Calculations on C3H20N4O10 in Fmm2 (at 4 GPa) with r²SCAN+D3(BJ) yield a m_e* of 0.64 mₑ.
With r²SCAN+SOC, we obtain for TiZr2C2 in Immm (+1% biaxial strain in the (001) plane) an electronic density of states near the Fermi level (within about 0.2 eV) of 0.501 states/eV per atom.
With hybrid DFT (HSE06), we obtain for C10H14O4Pt in P-1 (-0.5% biaxial strain in the (001) plane) a theoretical E_g (direct) of 3.614 eV.
Calculations on Cu2CdSiSe2Te2 in Fmm2 (-1.5% biaxial strain in the (100) plane) with DFT (PBEsol) yield a strain energy of 3.938 meV per atom and an average of the two in-plane principal stresses (tension taken as positive) of -1.565 GPa.
With LAK, we obtain for SnHg5S3TeSe2 in Cm (remark: doubtful: it includes the strain energy of another functional's geometry) a ΔE_f of -0.01 eV atom⁻¹.
Calculations on MgSiCo2 in Fm-3m with MS1 yield a ΔE_f of -0.27 eV atom⁻¹.
With DFT (PBEsol), we obtain for Hf4GaO8 in F-43m (remark: without LO-TO splitting) an ω_max(Γ) of 574 1/cm.
Calculations on MoN in P63/mmc (+4.5% shear strain between [0001] and [11-20]) with OFR2 yield a theoretical energy band gap of 0.00 eV. As measured, unstrained MoN (phase not stated) has a band gap of 0 eV (a metal, no gap).
With PBEsol+SOC, we obtain for C12H24MnN6O2S4 in P21/c a maximum atom-resolved spin moment of 4.409 Bohr magnetons and a magnitude of the largest atomic orbital magnetic moment of 0.002 Bohr magnetons.
Calculations on Hg3SeTe2 in Cm (Imm2 order) with PET-MAD-S 1.6+D3(BJ) (machine-learned potential) yield an energy per atom referenced to the Cc atomic arrangement of 0.506 meV per atom.
With DFT (r2SCAN), we obtain for SrCd2F6 in C2/m (remark: doubtful) an orientationally averaged effective hole mass (harmonic average) of 5.097 mₑ.
Calculations on M-YNbO4 (-2.25% biaxial strain in the (010) plane) with DFT (r2SCAN) yield a theoretical energy band gap of 4.06 eV. In the lab, unstrained YNbO4 (C2/c) shows an optical gap of 4.3 eV (luminescence excitation spectrum).
Calculations on Ba3SrGe2O6 in P-3m1 with EV93 yield a theoretical energy band gap of 2.62 eV.
Calculations on Hf3TiS8 in R-3m with rev-vdW-DF2 yield a density ρ of 5.320 g/cm³, an average nearest-neighbor distance of 2.488 Å, a lattice parameter a of 7.133 Å, a c-axis lattice parameter of 17.85 Å and an average distance from the Ti site to its 6 nearest neighbors of 2.457 Å.
With hybrid DFT (HSE06), we obtain for AgInZnSiTe4 in I-4 a theoretical energy band gap of 0.71 eV.
With hybrid DFT (HSE06), we obtain for AlNbO4 in Cmcm a theoretical E_g (direct) of 5.321 eV.
Calculations on BaTiSn2O6 in P4mm (on the lattice of BaZrSn2O6) with DFT (r2SCAN) yield a theoretical energy band gap of 2.12 eV.
With r²SCAN+rVV10, we obtain for TaW4Co4 in I4/mmm an atomic volume of 13.4 Å^3/atom.
Calculations on MgLi2SiTe4 in I-42m with DFT (r2SCAN) (remark: doubtful) yield an orientationally averaged effective hole mass (harmonic average) of 1.006 mₑ.
With DFT (PBEsol), we obtain for Ti3NbO8 in Cmmm a ΔE_f of -2.83 eV atom⁻¹.
Calculations on C10H14FeN4O12 in P-1 with B1WC yield a maximum atom-resolved spin moment of 3.701 Bohr magnetons.
With PET-MAD-S 1.6 (machine-learned potential), we obtain for La2Rh3Cd in R-3m (on the lattice of La2Rh3Zn) a compression modulus of 143 GPa.
Calculations on MnAu3Mg in P21/m with hybrid DFT (HSE06) yield an atomic volume of 17.4 Å^3/atom.
With r²SCAN+D3(BJ), we obtain for C13H9BrN2O2S in P21/c an atomic volume of 10.8 Å^3/atom. Experimentally, C13H9BrN2O2S (P21/c) has a volume of 11.37 Å³/atom (294 K, diffraction).